{"formula": "yttrium aluminum garnet (YAG)", "xc": "rVV10", "formation enthalpy [eV per atom]": -3.49, "experimental value": "formation enthalpy -7177 kJ/mol (298 K, calorimetry)"}
{"formula": "ZrSeS", "sg": "#156", "xc": "r2SCAN+rVV10", "formation enthalpy [eV per atom]": -1.68}
{"formula": "ScAu2", "sg": "#139", "xc": "BLYP", "formation enthalpy [eV per atom]": -0.89, "experimental value": "formation enthalpy -250.2 kJ/mol (high-temperature direct synthesis calorimetry)"}
{"formula": "tungsten oxytetrachloride (WOCl4)", "sg": "#79", "xc": "revPBE", "formation enthalpy [eV per atom]": -1.20, "experimental value": "formation enthalpy -689 kJ/mol (tetragonal)"}
{"formula": "Rb2AgVS4", "sg": "#70", "xc": "optB86b-vdW", "formation enthalpy [eV per atom]": -1.02}
{"formula": "hafnium germanate (HfGeO4)", "sg": "#88", "xc": "HSE06+D3", "formation enthalpy [eV per atom]": -2.76}
{"formula": "calcium metaniobate (CaNb2O6)", "sg": "#60", "xc": "optB86b-vdW", "formation enthalpy [eV per atom]": -3.06, "experimental value": "formation enthalpy -2675.2 kJ/mol, or -3.0807 eV/atom (298 K)"}
{"formula": "PtHg2", "sg": "#123", "xc": "r²SCAN", "formation enthalpy [eV per atom]": -0.11, "experimental value": "formation enthalpy -44.4 kJ/mol (quoted)"}